Computed values

In3BN2P2 in P-4m2
functional: PBEsol
volume per atom: 16.6 A^3/atom

ZnIrBa2N in P4/mmm, ε_[110] = -2%, uniaxial
functional: r²SCAN+SOC
volume per atom: 25.2 A^3/atom

CdI2-type SiS2, ε_[11-20] = +0.5%, uniaxial
functional: rVV10
volume per atom: 18.7 A^3/atom
lab value: unstrained SiS2 (I-42d): volume = 21.34 Å³/atom (diffraction)

HgMn2Mg3Se6 in P3m1
functional: HSE06
remark: not the ground state
volume per atom: 26.9 A^3/atom

TiHfS2Se2 in P3m1
functional: LDA
volume per atom: 20.8 A^3/atom

Pb2SrBr5Cl in Cm
functional: r2SCAN
volume per atom: 34.9 A^3/atom

Cd2Zn2SSe3 in R3m
functional: Stillinger-Weber (force field)
volume per atom: 24.3 A^3/atom

PtSrO3 in Imma, -1% biaxial strain parallel to (100)
functional: HISS
volume per atom: 11.9 A^3/atom

ilmenite TiNiO3 in R-3
functional: MACE-MPA-0 (machine-learned potential)
remark: not the ground state
volume per atom: 10.4 A^3/atom
lab value: volume = 10.11 Å³/atom (diffraction)

Al2Cu2SeSTe2 in C2, ε_[010] = +1.5%, uniaxial
functional: optB88-vdW
volume per atom: 24.4 A^3/atom

VTaGe in P4/nmm
functional: MACE-MPA-0 (machine-learned potential)
volume per atom: 15.2 A^3/atom

ordered GaP0.8As0.2 in Imm2
functional: GFN1-xTB (tight binding)
volume per atom: 22.8 A^3/atom

chalcopyrite SnZnSb2, -0.75% biaxial strain parallel to (110)
functional: HSE06
volume per atom: 31.4 A^3/atom

HgF2 in Pnma
functional: r2SCAN
volume per atom: 13.0 A^3/atom
lab value: HgF2 (Fm-3m): volume = 14.17 Å³/atom (diffraction)

TiGeO4 in Cmmm, -0.75% uniaxial strain along [001]
functional: PBEsol
volume per atom: 9.9 A^3/atom

Ba2SiF8 in C2/m
functional: r2SCAN
volume per atom: 16.5 A^3/atom

IrRu2 in P-6m2
functional: HISS
volume per atom: 13.3 A^3/atom

BaAs3 in C2/m
functional: HSE06
volume per atom: 27.8 A^3/atom

AlTiZnGa in Pmmm
functional: vdW-DF-cx
volume per atom: 14.9 A^3/atom

ZnSiSb2 in Pna2_1
functional: PBEsol
volume per atom: 27.0 A^3/atom

CsRb2MnO4 in I-4
functional: r²SCAN+rVV10
volume per atom: 22.8 A^3/atom

LiAlS2 in R-3m
functional: PBEsol
volume per atom: 15.7 A^3/atom

RhAgK2H6 in P-3m1
functional: HSE06
volume per atom: 15.5 A^3/atom

BiLaLi2Se4 in P2/m
functional: PET-MAD-S 1.6+D3(BJ) (machine-learned potential)
volume per atom: 24.3 A^3/atom